First-principles data

Nb2Fe3Al in P6_3/mmc was studied in DFT (r2SCAN), where its bulk modulus B equals 164 GPa.
Within the study of adsorption in HSE06+D4 (starting from r²SCAN's structures), SrPd3Bi2 (20-1) in C2/m is found to have a HSE06+D4 adsorption energy of sulfur of -1.54 eV.
TlBC4N4 in I41/a was studied in derived from HSE06, and from the study of self-trapping (r²SCAN+rVV10, with the carrier's self-interaction removed), with any spin-orbit correction, where its computed Eg (incl. any SOC shift) − STH level depth equals 3.30 eV.
Y2Pt3Cu (0001) in R-3m was studied in DFT (r2SCAN), where its γ_surf equals 1.53 J m⁻².
Within r²SCAN+rVV10, CdInAsS (11-20) in R3m is found to have a depth of the conduction band minimum below the vacuum level in semilocal DFT of 4.63 eV and an E_vac − E_VBM (semilocal DFT) of 5.24 eV.
Within DFT (r2SCAN), LaMnSi in P4/nmm is found to have a mean atomic volume of 22.2 Å³ per atom.
Within DFT (r2SCAN), AgB3O5 (201) in Pna2_1 (remark: may be polar) is found to have a γ_surf of 0.92 J m⁻².
Zr6ON in R-3 was studied in DFT (r2SCAN), where its rigidity modulus equals 67 GPa and its E equals 173 GPa.
Within r²SCAN+rVV10, Tl2HfTe3 in P2_1/m is found to have an E_f of -0.67 eV per atom.
Within r²SCAN+rVV10, the neutral tellurium vacancy in La3GaTe2 in Fddd (Te-rich chemical potentials) is found to have a formation enthalpy of 4.62 eV.
When Cs2MgCl4 (Pnma) is measured, the volume is 34.72 Å³/atom (diffraction). Within DFT (r2SCAN), Cs2MgCl4 in I4/mmm (no spin) is found to have a mean atomic volume of 31.5 Å³ per atom.
Within DFT (r2SCAN), an interstitial nitrogen atom in Ti2GeSi3 in C222_1 is found to have a N–host binding energy for a single guest atom of -0.32 eV, a volume change on inserting one N atom of 8.3 Å^3 and a difference in total cell magnetic moment (with minus without one interstitial N atom) of 0.00 μ_B.
Within DFT (r2SCAN), an interstitial carbon atom in Ta2Ge in Pnma is found to have a C–host binding energy for a single guest atom of -1.62 eV, a volume change on inserting one C atom of 8.4 Å^3 and a difference in total cell magnetic moment (with minus without one interstitial C atom) of 0.00 μ_B.
cubic scandium sesquioxide (111) was studied in DD-RSH-CAM, as a correction to r²SCAN, where its DD-RSH-CAM ionization potential equals 8.26 eV and its EA (DD-RSH-CAM) equals 1.03 eV.
Within r²SCAN+rVV10, CaSn2F6 in P2_1/c is found to have a rigidity modulus of 17 GPa and an E of 44 GPa.
Within DD-RSH-CAM with spin-orbit coupling, Zn5In2S8 in I-4m2 is found to have a computed energy by which the lowest direct gap exceeds the band gap with the DD-RSH-CAM functional of 0.00 eV.